Benchmark for perovskite KCoF3 (Pm-3m)

Poisson's ratio. Calculations give 0.292 with PBE+U, 0.325 with DFT (LDA), 0.29 with r²SCAN+U and 0.312 with AM05. In the lab it is 0.294 (perovskite, 298 K, Hill average of measured single-crystal constants, ultrasonic pulse) and 0.297 (cubic perovskite, 298 K, Hill average of measured single-crystal elastic constants, ultrasonic pulse).

Néel temperature. Calculations give 137 K with r²SCAN+U and 137 K with r²SCAN+U fit to orders, Monte Carlo. In the lab it is 118 K (Mossbauer spectroscopy), 114 K (cubic perovskite), 125 K and 109.5 K (calorimetry).

Highest zone-center phonon (calculated without LO-TO splitting). Calculations give 441 cm⁻¹ with HSE06+D3, 453 cm⁻¹ with LAK, 378 cm⁻¹ with DFT-PBE, 414 cm⁻¹ with PBE0, 486 cm⁻¹ with DFT (LDA), 402 cm⁻¹ with PBE+D3, 424 cm⁻¹ with PBEsol, harmonic, on the crystal relaxed again in that, 399 cm⁻¹ with B3LYP, 385 cm⁻¹ with PBE+U, 365 cm⁻¹ with BLYP, 438 cm⁻¹ with DFT-r2SCAN, 355 cm⁻¹ with BEEF-vdW, 411 cm⁻¹ with DFT-HSE06 and 456 cm⁻¹ with r²SCAN+rVV10. Measurements give 422.9 cm⁻¹ (infrared reflectivity fit) and 423 cm⁻¹ (at room temperature, by infrared reflectivity, on a single crystal).

Density. Calculations give 3.92 g/cm³ with DFT-PBEsol, 3.83 g/cm³ with r²SCAN+U, 3.87 g/cm³ with DFT-r2SCAN and 3.737 g/cm³ with DFT-PBE. Experiment gives 3.82 g/cm³ (perovskite) and 3.821 g/cm³ (cubic perovskite, 298 K, X-ray density).

Transverse speed of sound. Calculations give 3.21 km/s with r²SCAN+U. Measurements give 3.105 km/s (cubic perovskite, 298 K, isotropic Hill average of measured single-crystal elastic constants, ultrasonic pulse) and 3.108 km/s (perovskite, 298 K, Hill average of measured single-crystal constants, ultrasonic pulse).

Electronic dielectric constant. Calculations give 2.45 with PBE+U, 2.81 with RPBE, 2.25 with r²SCAN+U shifted to the HSE06 gap, 2.26 with r²SCAN+U and HSE06, 2.36 with r²SCAN+U with independent particles and r²SCAN+U's gap, on the r²SCAN+U structure, 3.05 with PBE+D3, 3.01 with DFT-PBE, 2.26 with DFT-HSE06, 2.97 with BLYP, 2.25 with r²SCAN+U with independent particles and HSE06's gap, on the r²SCAN+U structure, 2.2 with r²SCAN+U with independent particles and G0W0's gap, on the r²SCAN+U structure and 2.92 with revPBE+D3. In the lab it is 2.25 (cubic perovskite) and 2.18 (infrared reflectivity fit).